Computed values

PBEsol gives cubic Mn₂Ta₂O₇ [Fd3̄m] (remark: not the ground state) a formation enthalpy of -2.25 eV/atom.

PET-OMat-S (machine-learned potential) gives tetragonal Ba₂ZrSnO₆ [I4/m] a mean atomic volume of 14.9 Å^3/atom.

LDA gives monoclinic Cd₃Hg₂S₂Te₃ [Cm] (under biaxial strain of -1.5% in the (001) plane) a largest Hg–ligand distance in the first coordination shell of 2.777 Å and a strain along the (001) plane normal of 2.073 %.

rSCAN gives orthorhombic Co₄NiSi₁₀ [Immm] (under an applied pressure of 8 GPa) a N(E) within ~0.4 eV of E_F of 0.260 states/eV per atom.

PBE gives trigonal ordered Cd₀.₅Zn₀.₅S [P3m1] ([11̄00] axis strained uniaxially by -0.75%) (remark: doubtful) a mean clamped-ion dielectric constant of 6.036 and a long-wavelength index of refraction (isotropic average) of 2.457.

PET-OMat-S (machine-learned potential) predicts that MgCuBi [P4/nmm] (remark: without LO-TO splitting) has a top zone-centre optical mode of 196 cm⁻¹.

PBEsol predicts that trigonal ScCu₂GaO₄ [P3̄m1] (under biaxial strain of -1.5% in the (0001) plane) has an electron band mass of 0.47 m₀.

PBE+U gives orthorhombic MnFeGaO₄ [Imma] a cell length a of 6.066 Å, a unit-cell edge length b of 6.093 Å and a lattice parameter c of 8.628 Å.

SCAN gives cubic BaPbO3 [Pm-3m] a mean atomic volume of 16.1 Å^3/atom. Measurements on BaPbO3 (C2/m) find a volume of 15.47 Å³/atom (diffraction).

PBE predicts that hexagonal Cr₄ZnSiC₂ [P6̄m2] (under biaxial strain of +1.6% in the (0001) plane) has a N(E) within ~0.2 eV of E_F of 0.703 states/eV per atom, a strain energy of 5.674 meV atom⁻¹ and an average of the two in-plane principal stresses (tension taken as positive) of 5.120 GPa.

rev-vdW-DF2 predicts that hexagonal MoVSe₄ [P6̄m2] (-2.25% biaxial strain in (0001), no Poisson relaxation) has a largest on-site spin moment of 0.676 μ_B, a strain energy of 13.70 meV atom⁻¹ and an average of the two in-plane principal stresses (tension taken as positive) of -4.933 GPa.

PBE predicts that monoclinic ScGaAl₂N₄ [Pm] has a mean atomic volume of 11.8 Å^3/atom.

MACE-MPA-0 (machine-learned potential) predicts that ScCd2SbO6 [Fm-3m] (remark: without LO-TO splitting) has a top zone-centre optical mode of 819 cm⁻¹.

MACE-MPA-0 (machine-learned potential) predicts that Sn4S7Se [R3m] (remark: without LO-TO splitting) has a top zone-centre optical mode of 310 cm⁻¹.

PBEsol gives cubic copper cobaltite [Fd3̄m] a formation enthalpy of -1.07 eV/atom.

MACE-MPA-0 (machine-learned potential) predicts that cubic SrPbTiSnSe₆ [F4̄3m] has a minimum optical phonon frequency ω_min at the Γ point (imaginary modes negative) of -100.4 cm⁻¹.

GFN1-xTB (tight binding) gives monoclinic GeSi₂N₄ [Pm] (under an applied pressure of 1.5 GPa) a mean atomic volume of 11.7 Å^3/atom.

PW91 gives rhombohedral Co₃NiSi₄ [R3] ([11̄00] axis strained uniaxially by -1.5%) a N(E) within ~0.2 eV of E_F of 0.392 states/eV per atom.

GFN1-xTB (tight binding) predicts that cubic indium nitride (under biaxial strain of -2.4% in the (001) plane) has a strain energy of 6.714 meV atom⁻¹ and an average of the two in-plane principal stresses (tension taken as positive) of -2.596 GPa.

rigid-ion Morse (force field) gives A-gadolinium oxide ([0001] axis strained uniaxially by +0.8%) a strain energy of 0.208 meV atom⁻¹ and a longitudinal stress in uniaxial tension (+) or compression (−) of 0.548 GPa.

PBEsol0 predicts that Sc2O3 [R3m] (+2.4% uniaxial strain along [11-20]) has a calculated band-gap energy of 5.29 eV. As measured, unstrained Sc2O3 (cubic, Ia-3) has a band gap of 6.0 eV.

PBEsol gives trigonal MgHg₂PAs [P3m1] a formation enthalpy of -0.02 eV/atom.

rev-vdW-DF2 predicts that rhombohedral ordered Sc₀.₅In₀.₅N [R3̄m] has a minimum optical phonon frequency ω_min at the Γ point (imaginary modes negative) of 127.0 cm⁻¹.

PBEsol gives tetragonal pentaniobium trisilicide [I4/mcm] (under biaxial strain of +1% in the (001) plane) a strain along the (001) plane normal of -0.707 %.

GW (G₀W₀@PBE) gives orthorhombic HfSnO₄ [Cmmm] (under biaxial strain of -0.8% in the (010) plane) a calculated band-gap energy of 4.21 eV.

PET-MAD-S 1.6 (machine-learned potential) gives orthorhombic ScGaAlN₃ [Imm2] an incompressibility of 231 GPa.

PBE gives monoclinic IrNiGe₂ [P2₁/m] a calculated band-gap energy of 0.00 eV.

PBEsol gives monoclinic Si₄C [C2/m] (under an applied pressure of 6 GPa) a N(E) within ~0.2 eV of E_F of 0.098 states/eV per atom.

PBE+D3(BJ) predicts that monoclinic W₃NbS₄Te₄ [Pm] (under biaxial strain of -2.4% in the (010) plane) has a N(E) within ~0.4 eV of E_F of 0.333 states/eV per atom, a strain energy of 8.449 meV atom⁻¹ and an average of the two in-plane principal stresses (tension taken as positive) of -2.869 GPa.

PET-OMAD-S (machine-learned potential) gives orthorhombic Cs₆Cl₅Br [Cmmm] a mean atomic volume of 34.3 Å^3/atom.

PBEsol gives trigonal ordered In₀.₇₅Al₀.₂₅N [P3m1] (using the Ga₃AlN₄ cell parameters) a mean distance to the closest neighbouring atom of 1.899 Å and an average distance from the In site to its 4 nearest neighbors of 1.973 Å.

PBE gives CuAu-ordered In₀.₅Ga₀.₅Sb a minimum optical phonon frequency ω_min at the Γ point (imaginary modes negative) of 43.54 cm⁻¹.